Calculated properties

sulvanite-type copper tantalum telluride by r2SCAN+rVV10 -> density 7.13 g/cm³, energy above competing phases -70 meV/atom, cohesive energy 4.14 eV/atom
ScZr2N2 (Immm) by DFT-r2SCAN -> calculated band gap 0.00 eV
Sc4GeSe3 (No. 139) by the RPA on the bulk modulus (on r2SCAN's orbitals) -> bulk modulus by the RPA 85.9 GPa
yttrium orthoborate (No. 63) by DFT-r2SCAN -> bulk modulus 176 GPa; vs lab value: YBO3 (monoclinic pseudo-vaterite, C2/c): bulk modulus = 164 GPa (high-pressure powder XRD)
Heusler Ni2ZrIn by DFT-PBEsol -> formation energy -0.45 eV per atom
V2SiO5 (No. 70) by r2SCAN+DMFT on the frontier bands at 600 K, paramagnetic -> gap of the paramagnet by DMFT on the frontier bands 2.2 eV, lasting local moment by DMFT on the frontier bands 2 μB
OsSbS (No. 14) by r2SCAN+rVV10 -> shear modulus 110 GPa, Young's modulus 271 GPa
AgCuHgSnTe4 (No. 82) by r2SCAN+rVV10 -> formation energy -0.15 eV per atom
KHS3 (P21) by r2SCAN+rVV10 -> bulk modulus 18 GPa
Cu2MnSiTe4 (I-42m), (101) surface by DFT-r2SCAN -> surface energy 0.38 J/m²
Ti-Zn-Ga compound Ti4ZnGa5 (No. 83), (100)-oriented surface by DFT-r2SCAN -> work function 4.50 eV
cementite-type tricobalt carbide by DFT-r2SCAN -> lead of the best altermagnetic order over the best other -80.4 meV per magnetic atom